* Ti2RuZn (space group P4/mmm), +2% uniaxial strain along [001], other dimensions held: MS1 density of states within about 0.2 eV of the Fermi level 0.396 states/eV per atom, mean Fermi velocity 3.052 10⁵ m/s, energy relative to the unstrained cell 2.659 meV/atom, uniaxial stress, positive in tension 3.699 GPa
* TiCu (space group Pmma, no. 51): DFT (LDA) (remark: doubtful: it relaxed to a cell whose proportions differ from the given one's by over 8%) volume 13.1 Å³ per atom [lab value: TiCu (P4/mmm): volume 14.08 Å³/atom (diffraction)]
* CoPdAu₂In (space group P3m1, no. 156): AM05 (remark: not the ground state) calculated band gap 0.00 eV
* TaFeIr₂ (space group I4̄m2, no. 119): WC (remark: not the ground state) net moment 0.53 μB per atom
* Hf₂TiMnAl₃ (space group P6mm, no. 183), +1% uniaxial strain along [11-20]: r2SCAN+rVV10 (remark: doubtful) net moment 0.31 μB per atom
* In₃P₂Sb (space group P4̄m2, no. 115): DFT-r2SCAN volume 28.7 Å³ per atom
* NaRhTe₂ (space group P3̄m1, no. 164): revM06 calculated smallest direct gap 2.570 eV
* TiNi₂ (space group Fd3̄m, no. 227), -1.6% uniaxial strain along [001]: DFT-HSE06 density of states within about 0.2 eV of the Fermi level 0.544 states/eV per atom, energy relative to the unstrained cell 2.306 meV/atom, uniaxial stress, positive in tension -3.800 GPa
* Ba₄S₃O (space group C2/m, no. 12): DFT-r2SCAN mean distance from the Ba site to its 6 nearest neighbours 3.095 Å
* Ga₃Al₂N₄As (space group R3m, no. 160): DFT-PBEsol energy of formation -0.69 eV per atom
* ZrNbMn₂ (space group P4/mmm, no. 123): PET-OMat-S (machine-learned potential) (remark: without LO-TO splitting) top optical phonon 262 cm⁻¹
* AlInSbBi (space group Pmm2): DFT-HSE06 energy of formation -0.14 eV per atom
* YSc₃In₂N₆ (space group P2/m, no. 10): DFT-PBEsol lowest optical phonon at the zone centre (negative if imaginary) 112.5 cm⁻¹
* MgCu₂SiTe₃Se (space group Cm, no. 8): DFT-r2SCAN (remark: without LO-TO splitting) top optical phonon 368 cm⁻¹
* CsKRb2Mg4As4 (space group I4mm): AM05 energy of formation -0.62 eV per atom
* Cd₂SnGeP₄ (space group I4̄, no. 82): DFT-r2SCAN volume 24.0 Å³ per atom
* Li₂Zn (space group Cmcm, no. 63): DFT-PBEsol lowest optical phonon at the zone centre (negative if imaginary) 34.07 cm⁻¹
* Ni₂AuIn (space group P4/mmm, no. 123): DFT-PBEsol resistivity times mean free path, ρλ (in the basal plane) 24.95 10⁻¹⁶ Ω m², resistivity times mean free path, ρλ (along c) 16.52 10⁻¹⁶ Ω m², Poisson's ratio (Hill average) 0.324, longitudinal speed of sound in a polycrystal 4.559 km/s, transverse speed of sound in a polycrystal 2.328 km/s, elastic Debye temperature 321.1 K
* V6CoSe2 (space group P-62m): PBEsol+DMFT largest lasting moment of a d shell in the paramagnet 0.471 μB, largest instantaneous moment of a d shell 2.003 μB, mass enhancement of the quasiparticles 1.424
* TaWGeSi₃ (space group P4mm, no. 99): DFT-PBEsol density of states within about 0.2 eV of the Fermi level 0.229 states/eV per atom, shear modulus (Hill average) 167.6 GPa, Young's modulus (Hill average) 393.8 GPa, elastic constant C11 340.2 GPa, elastic constant C12 142.4 GPa, elastic constant C13 99.66 GPa
* kesterite CuAgZnSnS₄: DFT (LDA) lowest optical phonon at the zone centre (negative if imaginary) 55.50 cm⁻¹
* Gd₃Rb₂TlS₆ (space group C2/m, no. 12): DFT-PBEsol volume 26.5 Å³ per atom
* Zr2S4Br3Cl (space group P1): rVV10 (remark: without LO-TO splitting) top optical phonon 517 cm⁻¹
* CGe₂Si₅ (space group Pmm2, no. 25): DFT-PBEsol volume 17.7 Å³ per atom